When Al4Ti2Sc (I4/mmm) is calculated with HISS, the electronic density of states near the Fermi level (within about 0.4 eV) is 0.548 states/eV per atom. When a neutral Ni monovacancy (VNi) (site 3 of 4) in InNi8Ca3 (R3m) (36-atom cell) is calculated with LDA, the electronic density of states near the Fermi level (within about 0.4 eV) is 0.902 states/eV per atom. We ran HSE on Zn on the Al site (ZnAl) (next to 6 Al and 6 Ga) in ordered Ga0.4Al0.6 (R-3m) (1 in 21) (remark: doubtful) and found that its electronic density of states near the Fermi level (within about 0.4 eV) is 0.316 states/eV per atom. When SnCuPdSc (F-43m) is calculated with HSE, the electronic density of states near the Fermi level (within about 0.4 eV) is 0.241 states/eV per atom. When a neutral Ge monovacancy (VGe) in Sr5Ge2Si (I4/mcm) (32-atom cell) is calculated with SG4, the electronic density of states near the Fermi level (within about 0.4 eV) is 0.437 states/eV per atom. We ran HSE on a neutral Al monovacancy (VAl) (site 2 of 2) in Al3Pd (Pnma) (32-atom cell) and found that its electronic density of states near the Fermi level (within about 0.4 eV) is 0.261 states/eV per atom. We ran mTASK on Mn3Sn (P63/mmc) and found that its electronic density of states near the Fermi level (within about 0.4 eV) is 0.574 states/eV per atom, its spin polarisation of the electronic states near the Fermi level is -37.70 % and its maximum local spin moment is 3.531 μB. In the lab, it shows an ordered moment of 3 μB (for Mn, by neutron diffraction). When Hg on the Al site (HgAl) (4-fold site) in Al3Pt4ScLa2 (C222) (1 in 9) is calculated with GGA-PBEsol, the electronic density of states near the Fermi level (within about 0.4 eV) is 0.743 states/eV per atom.